formula; symmetry; system; expt.; theory; remark; result
rhombohedral Ti₂Co₃Ir; R-3m, rhombohedral; -; -; r²SCAN; -; volume per atom 12.8 Å³ per atom
rhombohedral Ga₂AlB₂P₅; R3m, rhombohedral; R3m order with 14% unlike pairs; -; GAM; -; calculated VBM–CBM gap 1.12 eV
monoclinic Pt₂CuAl₄; C2/m, monoclinic; -; -; GGA-PBEsol; -; elastic-constant Debye temperature TD 313.8 K
In2MnZnF6; Fm-3m; -2% uniaxial strain along [110]; -; PBEsol+U; -; volume per atom 14.4 Å³ per atom
Ba2AlAgO4; P4/mmm; -; -; mBJ; -; electron band mass 0.64 mₑ
monoclinic HfS₂Br₂; C2/m, monoclinic; +1.5% biaxial strain in the (001) plane; -; rev-vdW-DF2; -; calculated smallest direct gap 1.598 eV
TbYIn2Al4; P4/mmm; -; -; MACE-MPA-0 (machine-learned potential); -; bulk elastic modulus 64 GPa
Sc3HfCo4; Pmmm; -; -; GGA-PBEsol; -; longest Hf–neighbour distance in the first coordination sphere 2.673 Å
triclinic C₆H₈N₁₀O₁₀; P-1, triclinic; +0.5% biaxial strain in the (001) plane; -; r2SCAN+D3(BJ); doubtful: the cell may not be fully relaxed; calculated VBM–CBM gap 2.60 eV
cubic KBaHgSb; F-43m, cubic; -; -; r²SCAN; doubtful: two programs disagree under PBEsol; extinction coefficient at 193 nm 2.072
orthorhombic YZrNO₂; I2₁2₁2₁, orthorhombic; at 12 GPa; -; mBJ; -; calculated smallest direct gap 3.688 eV
tetragonal AgH₄WNTe₄; I-4, tetragonal; -; -; r2SCAN+D3(BJ); -; E_f -0.13 eV/atom
tetragonal Mn₈Sn; I4/mmm, tetragonal; +1% uniaxial strain along [001]; -; GGA-PBEsol; -; "DOS within ~0.2 eV of EF 1.157 states/eV per atom; strain energy per atom 0.708 meV/atom; σ (uniaxial, tension positive) 1.912 GPa"
trigonal LuCuCdAs₂; P3m1, trigonal; -; -; PBEsol+D3; -; calculated VBM–CBM gap 0.00 eV
rhombohedral GeCl₃; R-3, rhombohedral; at 2 GPa; -; HSE06+D3; -; "lowest photon energy hν with α ≥ 10 μm⁻¹ 5.029 eV; 589 nm reflectivity 8.442 %; index of refraction at 589 nm 1.819; extinction coefficient at 589 nm 0.000; index of refraction at 193 nm 2.356; extinction coefficient at 193 nm 0.160"
tetragonal Ta₂Ir₅RuGe₄; I4/mmm, tetragonal; on the lattice of Ta2Ir5RuSi4; -; HISS; -; calculated VBM–CBM gap 0.00 eV
NaSbO3; Cmcm; +2% uniaxial strain along [010]; unstrained NaSbO3 (R-3): volume 12.92 Å³/atom (diffraction); r²SCAN; -; volume per atom 11.5 Å³ per atom
hexagonal LuAu₂; P6/mmm, hexagonal; -; -; GGA-PBEsol; -; "density 15.83 g/cm3; average nearest-neighbor distance 2.824 Å; cell length a 4.638 Å; lattice constant c 3.204 Å; mean Lu-site bond distance (CN = 14) 3.132 Å"
monoclinic FeS₂I; C2/m, monoclinic; +4.5% biaxial strain in the (001) plane; -; r²SCAN; -; "DOS within ~0.4 eV of EF 0.431 states/eV per atom; spin polarization near the Fermi level 16.60 %; largest on-site spin moment 1.265 μB"
Nb2SSeTe2; P3m1; P3m1 order with 27% unlike pairs; -; r2SCAN+D3(BJ); -; "DOS within ~0.4 eV of EF 0.765 states/eV per atom; energy measured from that of the P3m1 ordering with an unlike-pair fraction of 8% 11.68 meV/atom"
Rb2LiCrI6; P-3m1; -2.25% biaxial strain in the (0001) plane; -; HSE; -; magnetic moment 0.30 μB per atom
monoclinic PbAs; C2/m, monoclinic; -; -; optB88-vdW; -; DOS within ~0.4 eV of EF 0.220 states/eV per atom
tetragonal MgCu₂F₁₂; P-4m2, tetragonal; at 1 GPa; -; rev-vdW-DF2; -; volume per atom 12.9 Å³ per atom
monoclinic Ni₃Pt₂Ag; Cm, monoclinic; -; -; GGA-PBEsol; -; magnetic moment 0.41 μB per atom